Compound & Symmetry & Case & lab value & Theory & Remark & Formation enthalpy [eV per atom] \\
\hline
hexagonal La2O2S & - & - & formation enthalpy -1724 kJ/mol, or -3.573 eV/atom (powder, average of compiled experimental values) & DFT (LDA) & doubtful: it includes the strain energy of another functional's geometry & -3.4 \\
orthorhombic Al2PSb & Pmm2 & - & - & PET-OMat-S (machine-learned potential) & - & -0.3 \\
Cs2YAgF6 & Fm-3m & - & - & DFT (PBE) & - & -3.0 \\
stage-2 lithiated graphite (LiC12) & - & 2D form, 1L nanosheet & - & DFT (LDA) & - & 0.0 \\
orthorhombic Hf2ZrTiN4Br4 & Fmm2 & - & - & DFT (LDA) & doubtful: it includes the strain energy of another functional's geometry & -1.9 \\
monoclinic HfSSe & P2_1/m & 2D form, 1L nanosheet & - & r²SCAN+D3(BJ) & - & -1.7 \\
orthorhombic TiMoSi4 & F222 & - & - & DFT (PBEsol) & doubtful: it includes the strain energy of another functional's geometry & -0.6 \\
orthorhombic NbSn2 & Fddd & - & - & DFT (PBE) & - & -0.1 \\
monoclinic Ga4Te3S & Cm & - & - & r²SCAN+D3(BJ)-ATM & - & -0.5 \\
MgSiO3 & C2/m & - & MgSiO3 (enstatite, Pbca): formation enthalpy -1545.6 kJ/mol (298 K, assessed for consistency with phase equilibria) & rSCAN & doubtful: it includes the strain energy of another functional's geometry & -2.9 \\
trigonal SiGe & P3m1 & - & - & RPBE & doubtful: it includes the strain energy of another functional's geometry & 0.0 \\
monoclinic CdHg5Se5S & Pm & - & - & DFT (PBE) & - & -0.3 \\
tetragonal CrTaO4 & I4_1md & - & - & BLYP & doubtful: it includes the strain energy of another functional's geometry & -2.7 \\
AuCoNi2Sn4 & P2/m & - & - & PET-OMat-S (machine-learned potential) & - & -0.2 \\
Ti3Pt3GeSi2 & P-62m & - & - & DFT (PBEsol) & - & -1.0 \\
tetragonal AuSbS2 & P4mm & - & - & RPBE+D3 & doubtful: it includes the strain energy of another functional's geometry & 0.0 \\
Na3Bi & Fm-3m & - & Na3Bi (P63/mmc): formation enthalpy -190.5 kJ/mol & PET-MAD-S 1.6 (machine-learned potential) & - & -0.5 \\
orthorhombic In2GaSb3 & Imm2 & - & - & MACE-MPA-0 (machine-learned potential) & - & -0.1 \\
orthorhombic PtCo2Si6 & Immm & - & - & vdW-DF-cx & doubtful: it includes the strain energy of another functional's geometry & -0.5 \\
hexagonal MoSeTe & P6_3mc & - & - & DFT (LDA) & - & -0.5 \\
Pd2GeSi & Pmc21 & - & - & AM05 & doubtful: it includes the strain energy of another functional's geometry & -0.6 \\
WP2 & C2/m & - & - & AM05 & doubtful: it includes the strain energy of another functional's geometry & -0.5 \\
orthorhombic HfZrO4 & Pmmn & - & - & DFT (PBE) & - & -3.4 \\
NbWTe4 & P-6m2 & - & - & SCAN & doubtful: it includes the strain energy of another functional's geometry & -0.2 \\
CdCl2-type CdBr2 & - & - & formation enthalpy -316.2 kJ/mol (298 K) & MS2 & doubtful: it includes the strain energy of another functional's geometry & -1.0 \\
rhombohedral SnBiSbTe4 & R3m & - & - & DFT (PBE) & doubtful: it includes the strain energy of another functional's geometry & -0.2 \\
tetragonal Ca4PSbO & I4mm & - & - & MACE-MPA-0 (machine-learned potential) & - & -1.7 \\
monoclinic GaAl2 & C2/m & - & - & DFT (PBEsol) & - & 0.0 \\
orthorhombic Ga3P2As & Cmc2_1 & - & - & r²SCAN+D3(BJ) & doubtful: it includes the strain energy of another functional's geometry & -0.5 \\
α-GeTe & - & - & formation enthalpy -7.8 kcal/mol (298 K) & PW91 & - & -0.1 \\
Al3BN4 & - & 2D form & - & PBE+D3 & - & -0.8 \\
monoclinic HfMoAs4 & Cm & - & - & PET-OMAD-S (machine-learned potential) & - & -0.5 \\